Calculated properties

When C12H7NO3 (space group P-1) (at 1 GPa) is calculated with HISS, the calculated direct gap Eg,dir is 3.221 eV.
When Pd7Pb (space group Fm-3m) (on the lattice of Ag7Pb) is calculated with r²SCAN, the mean nearest-neighbor separation is 2.973 angstrom and the ⟨d⟩ from the Pd site to its 12 NNs is 2.973 angstrom.
When XeBr2 (space group I4/mmm) is calculated with r2SCAN+D3(BJ), the volume per atom is 47 Å^3/atom.
We ran HSE on VWO4 (space group Pmc2_1) (on the lattice of TiVO4) and found that its DOS near EF (about ±0.4 eV) is 0.116 states/eV per atom, its electron spin polarization in an energy window around EF is -0.57 % and its largest single-site spin moment (m_max) is 1.583 μ_B.
When CaCuBi (space group P6_3/mmc) is calculated with HSE (remark: doubtful: the gap is so narrow that the bands may be crossed or inverted), the calculated direct gap Eg,dir is 0.466 eV.
We ran MS1 on In7PAs2Sb4 (space group R3m) (remark: doubtful: it includes the strain energy of another functional's geometry) and found that its formation enthalpy is -0.1 eV/atom.
When TiPt8 (space group I4/mmm) (-2% uniaxial strain along [110]) is calculated with MEAM (force field), the volume per atom is 15 Å^3/atom. Measurements on unstrained TiPt8 (I4/mmm) find a volume of 14.96 Å³/atom (diffraction).
When Cu3Co2PtNi2 (space group Fmmm) is calculated with PET-OMat-S (machine-learned potential), the volume per atom is 12 Å^3/atom.
We ran r2SCAN+SOC on L12 Mn3Ge (space group Pm-3m) and found that its calculated E_gap is 0.0 eV. Measurements on Mn3Ge (phase not stated) find a band gap of 0 eV (a metal, no gap).
When Ga5H9 (space group I4mm) (at 0.5 GPa) is calculated with r2SCAN+D3(BJ), the lowest photon energy hν with α ≥ 10 μm⁻¹ is 3.133 eV, the optical reflectivity at a wavelength of 589 nm is 16.33 %, the optical constant n at 589 nm is 2.357, the extinction coefficient κ (λ = 589 nm) is 0.000, the optical constant n at 193 nm is 1.541 and the extinction coefficient κ (λ = 193 nm) is 1.401.
When NaCdF3 (space group R3c) (+2% uniaxial strain along [11-20]) is calculated with GGA-PBEsol, the volume per atom is 14 Å^3/atom.
When Cd3Hg5S4Se4 (space group P3m1) is calculated with MACE-MPA-0 (machine-learned potential), the elastic tensor component C44 is 11.24 GPa, the ν_VRH is 0.357, the polycrystalline P-wave velocity is 3.070 km s⁻¹, the transverse sound velocity vt of the polycrystalline aggregate is 1.446 km s⁻¹ and the Debye temperature (elastic) is 158.2 K.
When a nanosheet of TiSn3Se8 (+1.5% uniaxial strain in its plane, at right angles to a shortest lattice vector, other dimensions held) is calculated with r2SCAN+D3(BJ), the calculated E_gap is 0.2 eV.
When PbS (space group Cmcm) (at 4 GPa) is calculated with r2SCAN+rVV10, the volume per atom is 24 Å^3/atom. Measurements on PbS (Fm-3m) at ambient pressure find a volume of 26.06 Å³/atom (250 K, diffraction).
We ran PBEsol+SOC on TaRuCoGa (space group F-43m) (+2% biaxial strain in the (111) plane) and found that its DOS near EF (about ±0.2 eV) is 0.537 states/eV per atom, its largest single-site spin moment (m_max) is 0.804 μ_B and its maximum magnitude of the site-projected orbital moment is 0.039 μ_B.
When SrCaMg4Al4N8 (space group P1) (+1.5% biaxial strain in the (001) plane) is calculated with HSE, the calculated E_gap is 3.4 eV.